formula	symmetry	case	method	remark	result	expt.
YInAl₂N₄	C2/m	-	mBJ	-	mean electron mass 0.59 electron masses	-
CaMgZn2Se4	Imm2	-	MACE-MPA-0 (machine-learned potential)	-	highest zone-centre vibration of the computed cell 283.8 cm⁻¹; energy relative to the Amm2 order -3.189 meV/atom	-
elemental nitrogen	P2₁	under 4 GPa	optB88-vdW	-	bulk modulus 28 GPa	N (solid) at ambient pressure: bulk modulus 1.2 GPa
La₂Mo₄O₁₅	P2₁/c	biaxially strained by +0.5% in the (001) plane	DFT-r2SCAN	-	lattice constant a 9.119 Å; lattice constant b 12.87 Å; lattice constant c 13.98 Å; density 4.804 g/cm³; mean distance to the nearest neighbour 1.819 Å; shortest distance from Mo to its first shell of neighbours 1.711 Å	La2Mo4O15 (P21/c): a = 9.036 Å (X-ray and neutron powder diffraction, on the paper's own axes)
NiAgRu₃	Cm	-	DFT-PBEsol	-	energy of formation 0.33 eV per atom	-
TiNi₂Si₆	P3̄m1	-	vdW-DF-C09	doubtful: it includes the strain energy of another functional's geometry	energy of formation -0.35 eV per atom	-
W₂Ru₃Ni	Cm	-	DFT-r2SCAN	-	volume 13.9 Å³ per atom	-
Fe₂NiZnP	P4/mmm	-	SOGGA	not the ground state	elastic constant C13 30.97 GPa; elastic constant C33 355.4 GPa; elastic constant C44 3.16 GPa; largest spin moment on one atom 1.956 μB; Poisson's ratio (Hill average) 0.384	-
Sr2CoAl2O6	C2/m	-	DFT-PBEsol	-	volume 13.1 Å³ per atom	-
molybdenum(III) sulfide	P2₁/m	biaxially strained by +1.5% in the (001) plane	PET-MAD-S 1.6 (machine-learned potential)	-	energy relative to the unstrained cell 3.387 meV/atom; mean in-plane stress, positive in tension 2.122 GPa	-
Au₈InSn₂	C2/m	-	rev-vdW-DF2	doubtful: it includes the strain energy of another functional's geometry	energy of formation -0.06 eV per atom	-
Cu₃NiSe₂S₂	Cmm2	-	DFT-r2SCAN	-	density 5.040 g/cm³; mean distance to the nearest neighbour 2.256 Å; lattice constant a 7.434 Å; lattice constant b 7.783 Å; lattice constant c 5.369 Å; mean distance from the Ni site to its 10 nearest neighbours 2.527 Å	-
AgCu3S2	R-3m	-	DFT-HSE06	-	density of states within about 0.2 eV of the Fermi level 0.029 states/eV per atom	-
Sc4Bi3Se	Cmmm	at 4.5 GPa	mBEEF	-	density of states within about 0.2 eV of the Fermi level 0.338 states/eV per atom	-
Pd₂Cu₂Ag₃	Cm	biaxially strained by +1% in the (010) plane	DFT-r2SCAN	-	volume 15.0 Å³ per atom	-
HfPdPtAl	F4̄3m	-	DFT-r2SCAN	-	density 12.87 g/cm³; mean distance to the nearest neighbour 2.770 Å; lattice constant a 6.397 Å; mean distance from the Pt site to its 8 nearest neighbours 2.770 Å	-